Q: What does PET-OMat-S (machine-learned potential) give for Pd2Ni2GeTa (P4mm)?
A: The cell volume per atom is 15 Å³ per atom.

Task: estimate the rev-vdW-DF2 result for magnesium metagermanate (P2₁/m).
Answer: cell volume per atom 12 Å³ per atom
Experimentally, MgGeO3 (C2/c) has a volume of 10.88 Å³/atom (293 K, diffraction).

Task: estimate the DFT (PBEsol) result for ZrFeSi (P4/nmm) (remark: without LO-TO splitting).
Answer: ω_max(Γ) 418 cm⁻¹

Q: What does DFT (PBEsol) give for NiAu₂ (C2/m) (8 GPa)?
A: The distance from Ni to its farthest first-shell neighbor is 2.797 Å and the relative change in volume ΔV/V_0 is -3.824 %.

Task: estimate the mBJ result for Mg₄Zn₃O₇ (R-3m) (-3% biaxial strain parallel to (0001)).
Answer: theoretical E_gap 4.4 eV

Task: estimate the GLLB-SC result for dicalcium germanate (I4/mmm) (16 GPa).
Answer: directionally averaged hole effective mass (harmonic mean) 1.601 m_0

Q: What does DFT (PBEsol) give for LaPt₂Al₂ (P4/nmm)?
A: The lattice parameter along the a axis is 4.316 Å, the unit-cell parameter c is 10.25 Å, the volumetric mass density is 10.14 g cm⁻³ and the mean distance to the closest neighbouring atom is 2.662 Å.

Task: estimate the DFT (PBEsol) result for TiIrGa (P63/mmc).
Answer: formation energy per atom -0.7 eV per atom

Q: What does DFT (PBEsol) give for Cs₂CuF₄ (I4/mmm)?
A: The cell volume per atom is 18 Å³ per atom.

Q: What does LDA (VWN) give for FeCo5Ga2 (I4/mmm) (+2% uniaxial strain along [100])?
A: The electronic density of states near the Fermi level (within about 0.2 eV) is 1.043 states/eV per atom, the spin polarization around the Fermi energy is -59.34 % and the highest spin magnetic moment among all atomic sites is 2.665 μB.

Task: estimate the LDA (VWN) result for KIrS₂ (R-3m).
Answer: effective mass of electrons 0.37 m_0

Task: estimate the DFT (r2SCAN) result for Cu (Fm-3m).
Answer: cell volume per atom 11 Å³ per atom
In experiments on it, the volume is 11.81 Å³/atom (diffraction).

Q: What does DFT (r2SCAN) give for TiNiPt₂AlGa (Amm2)?
A: The cell volume per atom is 14 Å³ per atom.

Q: What does DFT (PBEsol) give for Au2CdSiSe4 (I-42m)?
A: The cell volume per atom is 25 Å³ per atom.

Task: estimate the PET-OMAD-S (machine-learned potential) result for Sc₄PdCu₂Ga (R-3m) (-1% biaxial strain parallel to (11-20)).
Answer: cell volume per atom 17 Å³ per atom

Task: estimate the DFT (r2SCAN) result for Mn₂Cu₉Sb (P4/mmm) (3 GPa).
Answer: total magnetic moment per atom 0.7 μB/atom

Task: estimate the DFT (r2SCAN) result for ordered GeSe₀.₂₅Te₀.₇₅ (Cm).
Answer: directionally averaged hole effective mass (harmonic mean) 0.154 m_0

Task: estimate the EAM (force field) result for Zr₃Co₂Cu (P4/mmm).
Answer: bulk modulus B 126 GPa

Q: What does hybrid DFT (HSE06) give for CoPdAuAgSn₄ (Cm)?
A: The electronic density of states near the Fermi level (within about 0.2 eV) is 0.366 states/eV per atom.

Q: What does PET-OMat-S (machine-learned potential) give for HfVPd10 (C2/m) (remark: without LO-TO splitting)?
A: The ω_max(Γ) is 220 cm⁻¹.

Q: What does AK13 give for P₂TeO₈ (C2/m)?
A: The effective mass of electrons is 1.75 m_0.

Task: estimate the DFT (LDA) result for K₂CdSnI₆ (R3) (-1% biaxial strain parallel to (0001)).
Answer: theoretical E_gap 1.1 eV

Task: estimate the DFT (r2SCAN) result for Sr2Mo2CP2 (C2/m).
Answer: cell volume per atom 20 Å³ per atom

Task: estimate the DFT (LDA) result for rosiaite-type lead metaantimonate (+1.5% strain along [1-100], no Poisson relaxation).
Answer: effective mass of electrons 0.42 m_0